First-principles data

HSE06+D3 predicts that a 2D sheet of Ag$_2$HfCl$_6$ in P$\bar{3}$1m (4-layer slab) has an average distance from each atom to its closest neighbor of 2.520 Å, a z$_{max}$ − z$_{min}$ of the atomic positions of 20.93 Å and an average interlayer spacing of 6.006 Å.

PBEsol+D3(BJ) gives a neutral Ge interstitial in Cd$_4$Sn$_5$GeO$_{16}$ in P$\bar{1}$ (supercell size: 26 atoms, reference: pure elements) (remark: doubtful: it includes the strain energy of another functional's geometry) a formation energy of 0.27 eV.

vdW-DF3-opt1 predicts that a neutral S vacancy (site 2 of 2) in KTiS2 in R3m (28-atom cell, from the pure elements) (remark: doubtful: it includes the strain energy of another functional's geometry) has a formation energy of 3.81 eV.

HSE06 gives the (010) surface of Au$_4$Cu$_5$Zn in C2/m (d$_{slab}$ = 3.9 Å) a calculated electronic band gap of 0.00 eV.

PET-OMat-S (machine-learned potential) gives Rh$_2$Au$_3$Zn$_4$ in P$\bar{3}$m1 a volume of 15.3 Å3/atom.

HSE06 gives the (11$\bar{2}$0) surface of Zr$_2$AlC in R$\bar{3}$m (d$_{slab}$ = 4.9 Å) a near-Fermi-level density of states (DOS, window half-width ≈ 0.2 eV) of 0.540 states/eV per atom.

CHGNet 0.3.0 (machine-learned potential) predicts that the (11$\bar{2}$0) surface of Tl$_2$CrF$_6$ in P$\bar{3}$m1 (d$_{slab}$ = 8.7 Å) has a γ$_{surf}$ of 0.11 J m-2.

HSE06 predicts that a neutral As interstitial in Ga$_4$N$_2$PAs in Cm (cell size N$_{atoms}$ = 32) has a near-Fermi-level density of states (DOS, window half-width ≈ 0.4 eV) of 0.133 states/eV per atom.

r2SCAN gives MnCr$_2$TeO$_8$ in Cmmm (remark: not the ground state) a magnetic moment per atom of 0.75 μB/atom.

r2SCAN predicts that Ag substituting for Mg (10-fold site) in BaMg9Al3 in C2/m (1 in 36) has a lattice constant a of 5.754 Å, a b-axis lattice constant of 14.39 Å, a c-axis lattice parameter of 7.735 Å, a ⟨d$_{NN}$⟩ (dopant site, 10-fold coordination) of 2.952 Å and a per-atom volume change ΔV/V$_0$ of -1.115 %.

TM predicts that neutral Sb on the B site in GaBPSb in P3m1 (supercell size: 36 atoms, reference: pure elements) (remark: doubtful: it includes the strain energy of another functional's geometry) has a formation energy of 2.26 eV.

PET-OMAD-S (machine-learned potential) gives the (110) surface of SrCaPtAu in F$\bar{4}$3m (d$_{slab}$ = 5.1 Å) a γ$_{surf}$ of 0.48 J m-2.

HSE06 predicts that the (110) surface of PtPd3Au2 in P4/mmm (11.9 Å film) (remark: doubtful: it includes the strain energy of another functional's geometry) has a γ$_{surf}$ of 1.41 J m-2.

HSE06 predicts that ZrMo$_2$N$_3$ in P6$_3$/mcm has a near-Fermi-level density of states (DOS, window half-width ≈ 0.4 eV) of 0.388 states/eV per atom.

SOGGA gives the (100) surface of SrCuSeF in P4/nmm (d$_{slab}$ = 8.0 Å) an ionisation energy of 3.77 eV.

HSE06 predicts that a (111) film of EuPd3 (about 7 Å thick) has a vacuum work function of 3.56 eV.

HSE06 predicts that Zn incorporated on the Al sublattice (site 1 of 2) in RbAlS$_2$ in C2 (doped with 25% zinc) has a calculated largest energy gap near the Fermi level of 3.925 eV, a calculated E$_{LUMO}$ − E$_{HOMO}$ of 0.000 eV, a total spin moment per cell of 1 μB and a maximum local spin moment of 0.151 μB.

r2SCAN gives a 2D sheet of Cu$_2$SnCl$_6$ a conduction band minimum below the vacuum level of 5.03 eV.

r2SCAN gives a neutral Sc vacancy defect in ScPt$_2$Zn$_3$ in P6/mmm (cell size N$_{atoms}$ = 36) a near-Fermi-level density of states (DOS, window half-width ≈ 0.4 eV) of 0.448 states/eV per atom.

SevenNet-l3i5 (machine-learned potential) predicts that Zn incorporated on the Cu sublattice (site 1 of 4) in Mg$_3$ZrCu$_8$ in P3m1 (on 1 of 24 sublattice sites) has a substitution energy of -0.28 eV.

HSE12 gives the (10$\bar{1}$0) surface of Ca$_3$Pd$_2$Ga$_3$Ge in P$\bar{6}$2m (d$_{slab}$ = 6.3 Å) a calculated electronic band gap of 0.00 eV.

HSE06 predicts that Nb incorporated on the Ga sublattice in IGZO in R3m (on 1 of 4 sublattice sites) (remark: doubtful: the moment doesn't fit the electron count, so bands are partly filled on this k-mesh) has a calculated largest energy gap near the Fermi level of 2.759 eV, a calculated E$_{LUMO}$ − E$_{HOMO}$ of 0.000 eV, a total spin moment per cell of 1.25 μB and a maximum local spin moment of 0.960 μB. Experiment gives undoped InGaZnO4 (R-3m) a band gap of 3.27 eV (powder, optical gap).

r2SCAN predicts that a neutral C vacancy (next to 3 Sc and 3 Y) in YSc3C2S2 in P3m1 (32-atom cell, from the pure elements) has a formation energy of 1.77 eV.

r2SCAN predicts that RbTlI$_2$ in R$\bar{3}$m (remark: doubtful) has a hole effective mass m$_h$* harmonically averaged over directions of 1.396 m_0.

PBEsol gives a neutral N interstitial in nickel nitride in P6$_3$22 (24-atom cell, N-rich growth conditions) a formation energy of 1.57 eV.

PBEsol predicts that the (11$\bar{2}$0) surface of HfZrSbAs in P$\bar{3}$m1 (d$_{slab}$ = 5.8 Å) has a vacuum work function of 4.13 eV.

HSEsol predicts that the (11-20) surface of La6RhCo2 in P-31m (13.9 Å film) has a vacuum work function of 2.67 eV.

HSE06 gives In4AlSb5 in I-4 a calculated largest energy gap near the Fermi level of 0.720 eV and a calculated E$_{LUMO}$ − E$_{HOMO}$ of 0.720 eV.

HSEsol gives the (11$\bar{2}$0) surface of GaB$_2$P$_2$Sb in P3m1 (d$_{slab}$ = 9.0 Å) an ionisation energy of 5.21 eV.

PET-OMat-S (machine-learned potential) gives Mo incorporated on the Zr sublattice in CdI2-type zirconium ditelluride (on 1 of 9 sublattice sites) (remark: doubtful: it includes the strain energy of another functional's geometry) a substitution energy of 2.89 eV.

mBEEF predicts that the (110) surface of Sc$_2$FePt in P4/mmm (d$_{slab}$ = 9.0 Å) (remark: doubtful: it includes the strain energy of another functional's geometry) has a γ$_{surf}$ of 1.61 J m-2.

r2SCAN+D3(BJ)+SOC gives the (100) surface of BaZn$_2$AlSn in I4mm (d$_{slab}$ = 9.2 Å) a near-Fermi-level density of states (DOS, window half-width ≈ 0.2 eV) of 0.417 states/eV per atom.